DFT results

r2SCAN+rVV10 shifted to the HSE06 gap run on monoclinic KSc5Se8 (space group No. 12) finished: index of refraction at 589 nm for light polarized 13° from the c-axis = 2.91, RI at 589 nm (vibration direction 28° from a) = 3.01, n_b(589 nm) = 3.12
r2SCAN run on hexagonal HfMnP (space group No. 189) finished: net magnetic moment μ = 0.0 Bohr magnetons per atom; vs measured: HfMnP (orthorhombic TiNiSi-type, Pnma): saturation moment per atom = 0.6667 μB (2 K, magnetometry)
r2SCAN run on rhombohedral ZnBeSe2 (space group No. 160) finished: average atomic basin volume of zinc from Bader analysis = 13.9 Å^3, average atomic basin volume of beryllium from Bader analysis = 2.6 Å^3, average atomic basin volume of selenium from Bader analysis = 31.7 Å^3
r2SCAN run on tetragonal BaPt2P2 (space group No. 139) finished: N(E_F) with SOC = 0.46 per eV per atom
r2SCAN run on monoclinic Nb4MnRu5 (space group No. 12) finished: mean Mn spin magnetic moment including the spin polarization it induces = 2.74 μB
r2SCAN run on orthorhombic La4As3O4 (space group No. 38) finished: daylight transmission at 10 nm thickness = 72 %, hyperbolic window width = 0.72 eV, avg. Im ε_inter for λ from 800 to 2500 nm = 2.4
r2SCAN run on tetragonal Ca2YInO (space group No. 123) finished: C11 = 124 GPa, C12 = 32.1 GPa, C13 = 39.4 GPa, C33 = 131 GPa, C44 = 64.2 GPa, C66 = 55.0 GPa
r2SCAN run on monoclinic Gd(HF)(BF4)2F (space group No. 11) finished: atomic volume = 12 Å3/atom